Calculated properties

compound, space group, lab value, method, volume [Å³/atom]
cubic Mg2Si, -, volume 21.22 Å³/atom (diffraction), PBEsol, 21.1
Hf4CN3, Pm-3m, -, LDA, 11.4